According to HSE06 hybrid DFT, Hf substituting for Ti (site 1 of 3) in Ti5Pt5Ge2Si3 in Imm2 (1 in 10) has a calculated widest band gap in the vicinity of the Fermi level of 1.696 eV and a calculated energy gap between occupied and unoccupied states of 1.696 eV. At the vdW-DF3-opt2 level, a (100)-oriented slab of MgZrSb (about 11 Å thick (on the ordered crystal's own axes), with In for the outermost Mg) shows a vacuum work function of 4.2 eV. At the r2SCAN+rVV10 level, a neutral Mn monovacancy (V_Mn) in MoMnCo₂ in P4/mmm, no. 123 (32-atom cell, from the pure elements) (remark: doubtful: it includes the strain energy of another functional's geometry) shows an E_f of 4.5 eV. According to r2SCAN meta-GGA, W3TaNb2Pt6 in C2/m has an average distance from Nb to its 12 nearest neighbors of 2.814 Å and an average distance from Ta to its 12 nearest neighbors of 2.814 Å. According to r2SCAN meta-GGA, Ti₈Pb₃SiN₄ in R-3m, no. 166 has a volume of 15 Å^3/atom. According to rMS-RPBEl, U₂O₂Cl₅ in Cmmm, no. 65 has a magnetic moment of 0.3 μ_B/atom. According to r2SCAN meta-GGA, Ni₄CuSn in C2/m, no. 12 has a volume of 12 Å^3/atom. According to DFT (PBEsol), a substitutional O impurity at the F site (O_F) (site 1 of 3) in Cs₃YF₆ in P-1, no. 2 (1 in 18) has a lattice parameter a of 6.883 Å, a b of 6.741 Å, a lattice parameter c of 6.994 Å, a mean separation between the doped site and its nearest neighbour (NN) of 2.262 Å and a relative change in mean atomic volume of 0.379 %. According to DFT (PBEsol), C substituting for N (site 6 of 6) in BaWN3 in P1 (8.33% C) (remark: doubtful: the moment doesn't fit the electron count, so bands are partly filled on this k-mesh) has a calculated energy gap between occupied and unoccupied states of 0.000 eV. At the DFT (PBEsol) level, a neutral Si monovacancy (V_Si) in HfGeSi₂O₈ in Immm, no. 71 (48-atom cell) (remark: doubtful: the moment doesn't fit the electron count, so bands are partly filled on this k-mesh) shows a cell spin magnetic moment of 2.571 μ_B and a largest local magnetic moment (spin contribution) of 0.524 μ_B. According to optPBE-vdW, a substitutional In impurity at the Ag site (In_Ag) in AgCuSn in F-43m, no. 216 (1 in 8) (remark: doubtful: it includes the strain energy of another functional's geometry) has a substitution energy E_sub of -0.3 eV. According to DFT-LDA, a sheet of Sn2ZnO3 in Pmn21 (1 layer) has an E_f of -1.3 eV atom⁻¹. At the HSE06 hybrid DFT level, a (001)-oriented slab of gallium(II) bromide (about 10 Å thick, with Cl for the outermost Br) shows an electron affinity χ of 3.3 eV. At the DFT (PBEsol) level, the (11-20) surface of Sc2Pd3Sn2 in R3m (9.1 Å film) shows a vacuum work function of 4.0 eV. According to HSE06+D3(BJ), a 2D sheet of TaSn₃S₄Se₄ in Pm, no. 6 (3 layers) (remark: doubtful) has a vacuum work function of 5.5 eV. At the r2SCAN meta-GGA level, the (101) surface plane of BaLa₄ in I4/mmm, no. 139 (11.0 Å film) shows a nearest-neighbor distance averaged over all atoms of 3.577 Å and a z_max − z_min of the slab's atomic positions of 9.796 Å. According to r2SCAN+rVV10, Hf₃TiTa₄Cr₄ in P2/m, no. 10 (remark: doubtful: it includes the strain energy of another functional's geometry) has a TiTaCr–HfTaCr mixing energy (Imma endmembers as reference) of 5.884 meV atom⁻¹. At the HSE06 hybrid DFT level, a substitutional Zn impurity at the Hg site (Zn_Hg) (site 3 of 5) in CdHg₅Te₆ in P1, no. 1 (1 in 10) shows a calculated widest band gap in the vicinity of the Fermi level of 0.259 eV and a calculated energy gap between occupied and unoccupied states of 0.259 eV. According to r2SCAN meta-GGA, HfNiP in Pnma, no. 62 has a lattice parameter a of 6.281 Å, a b of 3.685 Å, a lattice parameter c of 7.100 Å, a volumetric mass density of 10.84 g/cm3, a nearest-neighbor distance averaged over all atoms of 2.401 Å and a minimum interatomic distance of 2.275 Å. As measured, it has a = 6.24, b = 3.716, c = 7.135 Å (on the paper's own axes). According to r2SCAN meta-GGA, a substitutional Ga impurity at the Cd site (Ga_Cd) (site 2 of 2) in Cd₂ZnSe₃ in P3m1, no. 156 (1 in 8) has a lattice parameter a of 4.204 Å, a lattice parameter c of 10.44 Å, an average bond length at the dopant site (4 nearest neighbors) of 2.492 Å and a relative change in mean atomic volume of -0.416 %. According to SG4, SrPtGa₂Si in Fmm2, no. 42 has a calculated energy gap of 0.0 eV. According to r2SCAN+rVV10, a substitutional Ge impurity at the As site (Ge_As) in HfTiAsP in P-3m1, no. 164 (1 in 8) has an average DOS within approximately ±0.4 eV of the Fermi level of 0.345 states/eV per atom. At the HSE06 hybrid DFT level, a (100)-oriented slab of MgAgCu₂ (about 10 Å thick ({110} on the underlying tetragonal axes)) shows an average DOS within approximately ±0.2 eV of the Fermi level of 0.355 states/eV per atom. At the PET-OMat-S (machine-learned potential) level, MoRh₂Co in I4/mmm, no. 139 shows a volume of 14 Å^3/atom.